## copper iron sulfide in Cm
r2SCAN results
formation energy from the elements: -0.52 eV atom⁻¹
experimental value: CuFeS2 (I-42d): formation enthalpy = -194 kJ/mol (at 298.15 K, from equilibrium measurements)

## sulfur difluoride in C2
r²SCAN+D4 results
formation energy from the elements: -1.09 eV atom⁻¹

## Sr<sub>3</sub>Lu<sub>8</sub>ZnO<sub>16</sub> in Pm
HSE06 results
formation energy from the elements: -3.28 eV atom⁻¹

## Co<sub>8</sub>Ge in I4/mmm
r2SCAN results
formation energy from the elements: 0.03 eV atom⁻¹

## ErPt<sub>2</sub>Al in R-3m
PBE results
formation energy from the elements: -1.17 eV atom⁻¹

## CaMnSi in P4/nmm
PBE results
formation energy from the elements: -0.37 eV atom⁻¹

## MgZnSe<sub>2</sub> in Pmc2<sub>1</sub>
r2SCAN results
formation energy from the elements: -1.15 eV atom⁻¹

## Ba2CoRuO6 in P63mc
r²SCANh results
formation energy from the elements: -2.10 eV atom⁻¹

## bismuth oxyfluoride in P3<sub>1</sub>21
PBE results
formation energy from the elements: -1.66 eV atom⁻¹

## K<sub>3</sub>TaSe<sub>4</sub> in I-43m
r2SCAN results
formation energy from the elements: -1.32 eV atom⁻¹

## HoPt<sub>2</sub>Si in Pnma
PBE results
formation energy from the elements: -1.17 eV atom⁻¹

## Ta<sub>6</sub>V<sub>2</sub>O<sub>11</sub> in P-3m1
PBE results
formation energy from the elements: -2.22 eV atom⁻¹

## Cs2PtBi2 in Cmcm
PBE results
formation energy from the elements: -0.38 eV atom⁻¹

## Mg<sub>2</sub>SiSe<sub>4</sub> in I-42m
HSEsol results
formation energy from the elements: -1.01 eV atom⁻¹

## VCl<sub>2</sub>·2H<sub>2</sub>O in C2/m
r²SCAN+rVV10 results
formation energy from the elements: -1.33 eV atom⁻¹

## KTlTe<sub>2</sub> in I4/mcm
HSEsol results
formation energy from the elements: -0.62 eV atom⁻¹

## LiMg<sub>2</sub>OsH<sub>5</sub> in P4/nmm
r2SCAN results
formation energy from the elements: -0.31 eV atom⁻¹

## double perovskite WCoBa2O6
PBE results
formation energy from the elements: -2.30 eV atom⁻¹

## RbLiY<sub>2</sub>Se<sub>4</sub> in R-3m
r²SCAN+rVV10 results
formation energy from the elements: -2.00 eV atom⁻¹

## Cd<sub>3</sub>AsI<sub>3</sub> in Amm2
r2SCAN results
formation energy from the elements: -0.54 eV atom⁻¹

## LuSF in R-3m
PBE results
formation energy from the elements: -2.89 eV atom⁻¹

## W<sub>3</sub>Re<sub>2</sub>Si<sub>3</sub>C in P6<sub>3</sub>/mcm
r2SCAN results
formation energy from the elements: -0.05 eV atom⁻¹

## hexagonal sodium phosphide in P6<sub>3</sub>/mmc
LAK results
formation energy from the elements: -0.47 eV atom⁻¹
experimental value: formation enthalpy = -32 kcal/mol (Na3As type)

## BiCdO2I in C2/m
r²SCAN+rVV10 results
formation energy from the elements: -1.16 eV atom⁻¹